First-principles data

PET-OMAD-S (machine-learned potential) gives Ga3PAs2 (space group Imm2) (-0.75% uniaxial strain along [001]) a cell volume per atom of 22 Å^3/atom.
PBE+D3(BJ) gives MoTiS₄ (space group P6̄m2) a cell volume per atom of 18 Å^3/atom.
MACE-MPA-0 (machine-learned potential) predicts that Au₅Sb (space group R32) has a cell volume per atom of 19 Å^3/atom.
MACE-MPA-0 (machine-learned potential) predicts that wurtzite InSb (space group P63mc) (at 0.5 GPa) has a cell volume per atom of 36 Å^3/atom. Measurements on InSb (F-43m) at ambient pressure find a volume of 33.85 Å³/atom (diffraction).
rigid-ion Morse (force field) gives Sc₂GeSiO₇ (space group Cm) (under biaxial strain of +0.8% in the (010) plane) a cell volume per atom of 12 Å^3/atom.
r2SCAN+rVV10 gives boron nitride (space group Fmm2) a cell volume per atom of 9 Å^3/atom. As measured, BN (F-43m) has a volume of 5.91 Å³/atom (diffraction).
DFT (PBEsol) predicts that Ag₅FI₄ (space group I4/mmm) has a cell volume per atom of 26 Å^3/atom.
MACE-MPA-0+D3(BJ) (machine-learned potential) gives GaInSeTe (space group R3m) a cell volume per atom of 30 Å^3/atom.
MACE-MPA-0+D3(BJ) (machine-learned potential) gives AlBiO3 (space group R-3) (+1.2% biaxial strain in the (0001) plane) a cell volume per atom of 14 Å^3/atom.
MACE-MPA-0 (machine-learned potential) gives MnCrO₄ (space group Cmmm) (uniaxially strained by +1.6% along [001]) a cell volume per atom of 10 Å^3/atom. When unstrained MnCrO4 (Cmcm) is measured, the volume is 12.84 Å³/atom (298 K, diffraction).
PET-OMat-S (machine-learned potential) predicts that YCo2Ge2 (space group I4/mmm) has a cell volume per atom of 16 Å^3/atom.
PET-OMat-S+D3(BJ) (machine-learned potential) gives Sn₃HfO₈ (space group C2/m) a cell volume per atom of 12 Å^3/atom.